Task: estimate the PW91 result for Ge3Si5 (space group P3m1).
Answer: calculated bandgap energy 0.40 eV

In the lab, LaAlO3 (perovskite) shows a band gap of 5.6 eV (d-state bandgap).
Q: What does HSE06@PBE give for cubic LaAlO3 (space group Pm-3m)?
A: The calculated bandgap energy is 5.17 eV.

Q: What does PBE+D3(BJ) give for Zr2TiSSe5 (space group Cm) (at 4 GPa) (remark: doubtful)?
A: The electronic density of states near the Fermi level (within about 0.2 eV) is 0.192 states/eV per atom.

Task: estimate the MACE-MPA-0+D3(BJ) (machine-learned potential) result for α-quartz BeF2 (+2.25% shear deformation between [11-20] and [0001]).
Answer: total energy per atom referenced to zero strain 0.618 meV per atom and τ 0.746 GPa

Task: estimate the PBE+U result for europium thulium manganese carbide (EuTmMnC2) (space group Pnma).
Answer: lattice constant a 6.313 Å, b 5.186 Å and c lattice constant 9.958 Å

Task: estimate the PBEsol result for magnesium oxide (MgO) (space group Fm-3m).
Answer: harmonic mean of the directional hole effective masses 0.842 m_0

Q: What does PBEsol give for FePtNi2 (space group Cmmm)?
A: The V/N is 12.0 Å^3/atom.

Q: What does LDA give for copper zinc oxide (Cu3Zn2O5) (space group R-3m) (remark: doubtful: it includes the strain energy of another functional's geometry)?
A: The heat of formation is -1.05 eV per atom.

Task: estimate the MACE-MPA-0 (machine-learned potential) result for thallium gallium telluride (TlGaTe2) (space group I4/mcm) (-4.5% [001] uniaxial strain).
Answer: total energy per atom referenced to zero strain 12.59 meV per atom and uniaxial stress (tension positive) -2.640 GPa

Q: What does PBE+D3(BJ) give for W2Re2S4TeSe3 (space group Pm) (at 1 GPa)?
A: The largest Re–ligand distance in the first coordination shell is 2.946 Å and the change in cell volume is -1.829 %.

Q: What does MACE-MPA-0 (machine-learned potential) give for TiVO4 (space group Cmmm) (-3% uniaxial strain along [010])?
A: The V/N is 10.4 Å^3/atom.

Q: What does PBEsol give for magnesium manganese oxide (MgMnO2) (space group P4/mmm) (remark: not the ground state)?
A: The net magnetic moment μ is 0.79 Bohr magnetons per atom.

Task: estimate the PBEsol result for In3GaP4 (space group Amm2) (-0.75% biaxial strain in the (001) plane).
Answer: largest Ga–ligand distance in the first coordination shell 2.426 Å and relative change in the (001) interplanar spacing 0.795 %

Task: estimate the CHGNet 0.3.0 (machine-learned potential) result for yttrium oxide (Y2O3) (space group P-421c) ((110) in-plane biaxial strain of +0.8%).
Answer: total energy per atom referenced to zero strain 0.897 meV per atom and mean biaxial stress (tension positive) 0.946 GPa

Q: What does MACE-MPA-0 (machine-learned potential) give for HfTi2ZrO8 (space group Pmm2)?
A: The V/N is 13.2 Å^3/atom.

Q: What does r²SCAN give for tantalum niobium tungsten carbide (TaNb3WC5) (space group R3m) (remark: doubtful: it includes the strain energy of another functional's geometry)?
A: The heat of formation is -0.52 eV per atom.

Q: What does LDA give for SrPbSnTiO6 (space group I-4)?
A: The harmonic mean of the directional hole effective masses is 1.256 m_0.

Task: estimate the PBEsol result for intermetallic SrAl4 (space group I4/mmm) (+1.6% (100) biaxial strain, out-of-plane dimension fixed).
Answer: lowest optical-branch frequency at the BZ center (negative for an imaginary mode) 62.76 1/cm

Q: What does GW (G0W0@PBE) give for gallium aluminum antimonide (GaAl2Sb3) (space group P3m1) (at a pressure of 2 GPa)?
A: The calculated smallest valence-to-conduction band gap at the same k-point is 1.183 eV.

In experiments on unstrained InGaO3 (β-Ga2O3 type, C2/m), the band gap is 3.3 eV (approximate).
Task: estimate the HSE06+D4 result for indium gallium oxide (InGaO3) (space group Cm) ((010) in-plane biaxial strain of -1.6%).
Answer: calculated bandgap energy 3.22 eV

Q: What does SevenNet-l3i5 (machine-learned potential) give for α′-Ag3In (space group Pm-3m) ((110) in-plane biaxial strain of +1.5%)?
A: The total energy per atom referenced to zero strain is 1.253 meV per atom and the mean biaxial stress (tension positive) is 0.745 GPa.

Q: What does LDA give for Bi4SeS (space group P3m1)?
A: The electronic density of states near the Fermi level (within about 0.4 eV) is 0.441 states/eV per atom.

When YTaO4 (P2/c) is measured, a = 5.11, c = 5.292 Å (XRD, on the paper's own axes). When YTaO4 (M' monoclinic, P2/c) is measured, the density is 7.55 g/cm³ (lightly doped phosphor).
Q: What does PBE give for M'-type YTaO4?
A: The theoretical density is 7.335 g cm⁻³, the ⟨d_NN⟩ is 1.991 Å, the lattice constant a is 5.148 Å, the b is 5.539 Å, the c lattice constant is 5.335 Å and the angle β between the conventional lattice vectors a and c is 96.46 degrees.

Task: estimate the PBE result for barium strontium hafnium oxide (BaSrHf2O6) (space group P4/mmm) (-1% [110] uniaxial strain) (remark: doubtful: the cells may differ in a second way, such as a distortion that only some of them made, so their differences needn't come from the stated change).
Answer: average transverse strain 0.189 %

Q: What does PBE give for intermetallic OsFe5Pt2 (space group Cmmm)?
A: The calculated bandgap energy is 0.00 eV.

Task: estimate the LAK result for hafnium niobium oxide (HfNb3O8) (space group Pmmm) (remark: doubtful: it includes the strain energy of another functional's geometry).
Answer: heat of formation -2.96 eV per atom

Task: estimate the PBE result for tungsten molybdenum oxide (W3MoO12) (space group P4mm) (remark: doubtful).
Answer: electron effective mass m* 0.23 m_0

As measured, SiO2 (P6422) has a volume of 13.23 Å³/atom (diffraction).
Task: estimate the Vashishta (force field) result for SiO2 (space group P6422).
Answer: V/N 13.3 Å^3/atom

Task: estimate the PBEsol result for bismuth iron nickel oxide (Bi2FeNiO6) (space group R3) (+0.75% [0001] uniaxial strain).
Answer: net magnetic moment μ 0.40 Bohr magnetons per atom

When Fe3Pt (Pm-3m) at ambient pressure is measured, the volume is 12.97 Å³/atom (diffraction).
Q: What does PBEsol give for L12 Fe3Pt (at a pressure of 12 GPa)?
A: The V/N is 11.9 Å^3/atom.

Q: What does LAK give for lithium oxide (Li2O) (space group Fm-3m) ((111) in-plane biaxial strain of -1%) (remark: doubtful)?
A: The lowest optical-branch frequency at the BZ center (negative for an imaginary mode) is 446.3 1/cm.

Task: estimate the LDA result for intermetallic NbW (space group Pm-3m).
Answer: electronic density of states near the Fermi level (within about 0.2 eV) 0.530 states/eV per atom, mean carrier speed at the Fermi energy 8.951 10⁵ m/s, modulus of rigidity (Hill average) 92.22 GPa, VRH Young's modulus 247.9 GPa and ΔE relative to Cmmm 0.44 meV per atom